Simulation summary

Formula	Symmetry	System	Theory	Remark	Result	experiment
Li2BiNbO6	R-3	-	TPSS	doubtful: it includes the strain energy of another functional's geometry	formation enthalpy -1.90 eV atom⁻¹	-
TiHfS$_2$Se$_2$	-	freestanding sheet	PW91	-	E$_{vac}$ − E$_F$ 5.51 eV	-
hexagonal HgCuNa	#187	-	DFT (r2SCAN)	-	cell volume per atom 20.6 Å³ per atom	-
rhombohedral Ga$_3$AlO$_6$	#146	+2% biaxial strain in the (0001) plane, other dimensions held	DFT (r2SCAN)	-	theoretical band gap 3.28 eV	Al0.5Ga1.5O3 (alloy, monoclinic beta, C2/m): band gap = 5.15 eV (film, XPS energy loss onset)
cubic perovskite TiBaO$_3$	-	+3.6% shear strain between [001] and [110]	hybrid DFT (HSE06)	-	theoretical band gap 2.98 eV	unstrained TiBaO3 (Pm-3m): band gap = 3.41 eV (thermal gap from high-temperature equilibrium conductivity (above 600 C), conductivity minimum vs PO2)
tetragonal FeRb$_4$SbCl$_{12}$	#123	-3% biaxial strain in the (001) plane	DFT-PBE	-	electronic density of states near the Fermi level (within about 0.4 eV) 0.203 states/eV per atom; spin polarization near E$_F$ 28.73 %; largest local spin magnetic moment μ$_{spin}$ 3.847 μB; E(ε) − E(0) 3.561 meV/atom; mean in-plane stress (negative in compression) -0.541 GPa	-
ZrTe$_5$	-	freestanding sheet	WC	-	E$_{vac}$ − E$_F$ 4.42 eV	-
orthorhombic B$_4$N$_3$As	#38	on the lattice of B4N3P	r²SCAN+rVV10	-	average nearest-neighbor distance 1.522 angstrom; mean distance between the arsenic site and the 3 closest atoms 1.723 angstrom	-
orthorhombic TiRu$_3$	#71	-	PET-MAD-S 1.6 (machine-learned potential)	-	Voigt–Reuss–Hill shear modulus 98.00 GPa; modulus of elasticity (Hill average) 258.0 GPa; isotropic Poisson ratio (VRH) 0.316; longitudinal wave velocity of the polycrystalline aggregate 5.936 km/s; transverse elastic wave velocity in the polycrystal 3.077 km/s; Θ$_D$ (elastic) 424.6 K	-
MgCdZn2O4	C2	C2 order	DFT (LDA)	-	electron effective mass m* 0.18 mₑ	-
monoclinic Zn$_3$MgO$_4$	#6	-	GW (G0W0 from PBE)	-	theoretical smallest direct gap 2.808 eV	Mg0.25Zn0.75O (alloy, wurtzite, P63mc): band gap = 3.8 eV (film, 300 K, optical absorption)
trigonal CdPbS$_2$	#156	on the lattice of PbZnS2	rSCAN	-	theoretical band gap 0.61 eV	-
monoclinic TaTiC$_2$	#10	-	PET-OMAD-S (machine-learned potential)	-	cell volume per atom 10.4 Å³ per atom	-
TiO$_2$(B)	#12	-1.5% biaxial strain in the (001) plane	GFN1-xTB (tight binding)	-	theoretical smallest direct gap 2.137 eV	unstrained TiO2 (anatase, I41/amd): smallest direct gap = 3.5 eV
tetragonal Ti$_2$ZrSr$_3$O$_9$	#123	-	PBE+U	-	theoretical band gap 2.20 eV	-
monoclinic WTa$_2$CN$_2$	#6	-	DFT (r2SCAN)	-	shortest W–neighbor distance in the first coordination shell 2.129 angstrom; maximum first-shell W–neighbour separation r$_{max}$ 2.160 angstrom	-